Calculated properties

Calculations on TaNbW2Ge2Si6 (Pc) (2 + 2 superlattice) with PET-MAD-S 1.6 (machine-learned potential) yield a formation energy of -0.27 eV/atom.
With DFT-r2SCAN, we obtain for ordered Cd0.5Hg0.5S (Pmc2_1, orthorhombic) (SL with (m, n) = (1, 1)) a density of 6.062 g/cm³, a mean distance to the nearest neighbour of 2.552 Å, a lattice constant a of 4.188 Å, a lattice constant b of 7.235 Å, a lattice constant c of 6.819 Å and a mean distance from Cd to its 4 nearest neighbours of 2.548 Å.
With DFT-PBE, we obtain for Be2YNbSi2 (P-3m1, trigonal) a lattice constant a of 3.739 Å, a lattice constant c of 7.423 Å, a density of 4.731 g/cm³, a mean distance to the nearest neighbour of 2.378 Å and a mean distance from Si to its 3 nearest neighbours of 2.162 Å.
With rev-vdW-DF2, we obtain for Ge4SSeTe2 (Pm, monoclinic) (remark: doubtful: the gap is so narrow that the bands may be inverted) a mean electron effective mass of 0.26 m_e.
Calculations on HfSnGeSiO8 (Cmm2) (1 + 1 superlattice) with DFT-PBEsol yield a theoretical band gap of 2.08 eV.
Calculations on a 2D sheet of MoSe2 (2L, parallel orientation, Se eclipsing Se) with DFT-HSE06 yield a theoretical band gap of 1.97 eV.
With DFT-PBE, we obtain for antiperovskite Sr3SnO (Pm-3m) (remark: doubtful: it includes the strain energy of another functional's geometry) a formation energy of -1.48 eV/atom.
With EAM (force field), we obtain for CoNiAg2Cu4 (P4/mmm, tetragonal) (SL with (m, n) = (1, 1)) (remark: not the ground state) a shear modulus (Hill average) of 24.10 GPa and a Young's modulus (Hill average) of 67.67 GPa.
Calculations on TaWCN (P3m1, trigonal) (SL with (m, n) = (2, 2)) with DFT (LDA) yield a density of 12.98 g/cm³, a mean distance to the nearest neighbour of 1.978 Å, a lattice constant a of 3.110 Å, a lattice constant c of 11.93 Å, a mean distance from N to its 4 nearest neighbours of 2.041 Å and a mean distance from C to its 4 nearest neighbours of 2.035 Å.
Calculations on a 2D sheet of InGaSeTe with SevenNet-0+D3(BJ) (machine-learned potential) yield a formation energy of -0.28 eV/atom.
With HSEsol, we obtain for a 2D sheet of Bi2SeTe2 (bilayer, parallel stacking, Te over Se) (remark: doubtful) an electron affinity of 5.31 eV.
With DFT-PBEsol, we obtain for Na2Ag2TeSe (P4mm, tetragonal) (SL with (m, n) = (1, 1)) a volume of 23.0 Å³/atom.
Calculations on CoPtNi2 (P2/m, monoclinic) with PET-OMat-S (machine-learned potential) yield a bulk modulus of 179 GPa.
With SCAN, we obtain for In3AlAs2P2 (Cm, monoclinic) (SL with (m, n) = (2, 2)) a theoretical band gap of 0.92 eV.
Calculations on Li2F (P-3m1) with AM05 yield a density of states within about 0.4 eV of the Fermi level of 0.137 states/eV per atom.
With GFN1-xTB (tight binding), we obtain for Si a volume of 22.0 Å³/atom. Experimentally, Si (Fd-3m) has a volume of 20.02 Å³/atom (diffraction).
With revPBE, we obtain for ordered Al0.5Ga0.5P (P-4m2, tetragonal) (SL with (m, n) = (2, 2)) a hole mass (harmonic mean over directions) of 0.282 m_e.
Calculations on CsSnIClBr (Pmm2, orthorhombic) (SL with (m, n) = (2, 2)) with DFT-r2SCAN yield a volume of 41.9 Å³/atom.
Calculations on HfZrSiGeO8 (P2, monoclinic) (SL with (m, n) = (2, 2)) with DFT-PBEsol yield a hole mass (harmonic mean over directions) of 1.464 m_e.
With PBE+D3(BJ), we obtain for TiSnS2TeSe (P3m1, trigonal) (SL with (m, n) = (1, 1)) a density of 5.250 g/cm³, a mean distance to the nearest neighbour of 2.580 Å, a lattice constant a of 3.649 Å, a lattice constant c of 11.99 Å, a mean distance from Se to its 3 nearest neighbours of 2.670 Å and a mean distance from Te to its 3 nearest neighbours of 2.807 Å.
Calculations on Y2MnNiO6 (P-6m2, hexagonal) (SL with (m, n) = (1, 1)) with DFT (LDA) yield a volume of 11.6 Å³/atom.
With DFT (LDA), we obtain for a 2D sheet of MoSeTe (bilayer, parallel stacking, Te over Se) (remark: doubtful) an ionization energy of 5.75 eV.
With rev-vdW-DF2, we obtain for a 2D sheet of FeI2 (bilayer, parallel stacking, I over Fe) a lattice constant a of 3.957 Å, a mean distance to the nearest neighbour of 2.803 Å, a height between the outermost atoms of 10.02 Å and a spacing of the two layers' centres of 6.773 Å.
With DFT-HSE06, we obtain for Na2Bi2S3Te (Cm, monoclinic) a theoretical band gap of 1.72 eV.